We ran revTPSS on L12 Ni$_{3}$Sn (+1.5% biaxial strain in the (001) plane) and found that its volume is 12.5 Å³ per atom. When unstrained Ni3Sn (Pm-3m) is measured, the volume is 13.03 Å³/atom (diffraction).